{"compound": "AgCd", "space_group": "Pm-3m", "system": "at 6 GPa", "observed": "AgCd (β', B2, Pm-3m) at ambient pressure: a = 3.33 Å (phase below 210 °C)", "method": "DFT (PBEsol)", "length of lattice vector a [Å]": 3.249, "volumetric mass density [g/cm3]": 10.67, "nearest-neighbor distance averaged over all atoms [Å]": 2.813, "smallest first-neighbour distance of silver [Å]": 2.813, "d_max from Ag to its first coordination shell [Å]": 2.813, "ΔV/V [%]": -5.182}
{"compound": "zinc-blende GaP", "space_group": "F-43m", "system": "at 4 GPa", "observed": "GaP (cubic -43m, F-43m) at ambient pressure: density 4.13 g/cm³; GaP (zincblende, F-43m) at ambient pressure: a = 5.45 Å (table headed low temperature)", "method": "DFT (PBEsol)", "length of lattice vector a [Å]": 5.359, "volumetric mass density [g/cm3]": 4.347, "nearest-neighbor distance averaged over all atoms [Å]": 2.320, "smallest first-neighbour distance of phosphorus [Å]": 2.320, "d_max from P to its first coordination shell [Å]": 2.320, "ΔV/V [%]": -4.166}
{"compound": "AuGeY", "space_group": "P63mc", "observed": "a = 4.406, c = 7.301 Å (single crystal, 295 K, single-crystal X-ray diffraction)", "method": "DFT (PBEsol)", "length of lattice vector a [Å]": 4.413, "unit-cell parameter c [Å]": 7.216, "volumetric mass density [g/cm3]": 9.782, "nearest-neighbor distance averaged over all atoms [Å]": 2.727}
{"compound": "A15 Nb3Sn", "space_group": "Pm-3n", "observed": "a = 5.29 Å (β-W type, sintered at 1190 C), density 8.92 g/cm³ (Cr3Si type, from X-ray cell, X-ray density)", "method": "DFT (PBEsol)", "length of lattice vector a [Å]": 5.255, "volumetric mass density [g/cm3]": 9.093, "nearest-neighbor distance averaged over all atoms [Å]": 2.705, "mean Sn–neighbor distance (12 nearest neighbors) [Å]": 2.938}
{"compound": "B11 AgTi", "space_group": "P4/nmm", "system": "+1.5% biaxial strain in the (001) plane", "observed": "unstrained AgTi (P4/nmm): a = 2.903 Å", "method": "DFT (PBEsol)", "length of lattice vector a [Å]": 2.910, "unit-cell parameter c [Å]": 7.936, "volumetric mass density [g/cm3]": 7.695, "nearest-neighbor distance averaged over all atoms [Å]": 2.826, "smallest first-neighbour distance of silver [Å]": 2.883, "d_max from Ag to its first coordination shell [Å]": 2.910}
{"compound": "ordered Mg0.5Cd0.5S", "space_group": "P-4m2", "system": "+2% biaxial strain in the (001) plane", "method": "DFT (PBEsol)", "length of lattice vector a [Å]": 4.154, "unit-cell parameter c [Å]": 5.514, "volumetric mass density [g/cm3]": 3.504, "nearest-neighbor distance averaged over all atoms [Å]": 2.474, "smallest first-neighbour distance of sulfur [Å]": 2.455, "d_max from S to its first coordination shell [Å]": 2.532}
{"compound": "NaCl-type rubidium bromide", "observed": "a = 6.85 Å, density 3.35 g/cm³ (face-centred cubic)", "method": "DFT (PBEsol)", "length of lattice vector a [Å]": 6.842, "volumetric mass density [g/cm3]": 3.429, "nearest-neighbor distance averaged over all atoms [Å]": 3.421, "mean Br–neighbor distance (6 nearest neighbors) [Å]": 3.421}
{"compound": "Pt", "space_group": "Fm-3m", "system": "at 20 GPa", "observed": "Pt (Fm-3m) at ambient pressure: density 21.44 g/cm³ (polycrystal, tube); Pt (fcc, Fm-3m) at ambient pressure: a = 3.924 Å", "method": "DFT (PBEsol)", "length of lattice vector a [Å]": 3.841, "volumetric mass density [g/cm3]": 22.86, "nearest-neighbor distance averaged over all atoms [Å]": 2.716, "smallest first-neighbour distance of platinum [Å]": 2.716, "d_max from Pt to its first coordination shell [Å]": 2.716, "ΔV/V [%]": -5.749}